Calculated properties

At the r²SCAN level, Ni3IrZn4 (Pmmm, orthorhombic) shows a volume of 12.1 Å³ per atom.
According to r²SCAN, ordered Sc2Mg0.5Zn0.5Ir (R-3m, rhombohedral) has a volume of 17.9 Å³ per atom.
According to r²SCAN, Hf2FeZn (P4/mmm, tetragonal) has a volume of 16.9 Å³ per atom.
At the r²SCAN level, ScFeSi2 (Cmce, orthorhombic) shows a volume of 14.1 Å³ per atom.
According to r2SCAN+rVV10, GeNb2Te4 (P2_1/c, monoclinic) has a volume of 26.4 Å³ per atom.
According to r²SCAN, La11Ni4Ag9 (Cmmm) has a volume of 25.0 Å³ per atom.
According to r²SCAN, Ca2YAg9 (R-3m) has a volume of 21.0 Å³ per atom.
According to r2SCAN+rVV10, Cs2NbSeBr5 (I4mm, tetragonal) has a volume of 33.7 Å³ per atom.
According to r²SCAN, BiRhGeO6 (P-31c, trigonal) has a volume of 12.1 Å³ per atom.
At the r2SCAN+U level, Cr2W3O12 (R-3, rhombohedral) shows a volume of 17.0 Å³ per atom.
According to r²SCAN, Y3RuGa3Sn2 (P-62m, hexagonal) has a volume of 21.9 Å³ per atom.
According to r²SCAN, Pd4Ga3Ge (R3, rhombohedral) has a volume of 14.9 Å³ per atom.
At the r2SCAN+U+rVV10 level, MnAl2I2Br6 (C2/m, monoclinic) shows a volume of 33.3 Å³ per atom.
At the r2SCAN+rVV10 level, LaBi3 (Cmcm) shows a volume of 32.4 Å³ per atom.
At the r²SCAN level, BaFeN2 (C2/c, monoclinic) shows a volume of 16.3 Å³ per atom.
At the r2SCAN+U level, Li4GdUO6 (C2) shows a volume of 11.7 Å³ per atom.
According to r2SCAN+rVV10, Ga2SnTe (I-42d) has a volume of 29.5 Å³ per atom.
At the r2SCAN+U+rVV10 level, CsLaMnCl6 (P312) shows a volume of 35.1 Å³ per atom.
According to r2SCAN+U, BaMn6O12 (C2/m, monoclinic) has a volume of 11.1 Å³ per atom.
At the r²SCAN level, Mg2Zn17 (R-3m, rhombohedral) shows a volume of 15.2 Å³ per atom.
According to r²SCAN, PdTl2 (I4/mcm, tetragonal) has a volume of 22.5 Å³ per atom. Experimentally, PdTl2 (I4/mcm) has a volume of 21.58 Å³/atom (diffraction).
At the r2SCAN+U+rVV10 level, Rb3CaCr2Br9 (P-3m1, trigonal) shows a volume of 31.0 Å³ per atom.
According to r2SCAN+rVV10, ordered Rb0.5Na0.5MgAs (P4mm, tetragonal) has a volume of 26.4 Å³ per atom.
At the r2SCAN+rVV10 level, ordered SnSb0.5As0.5 (R3m, rhombohedral) shows a volume of 26.1 Å³ per atom.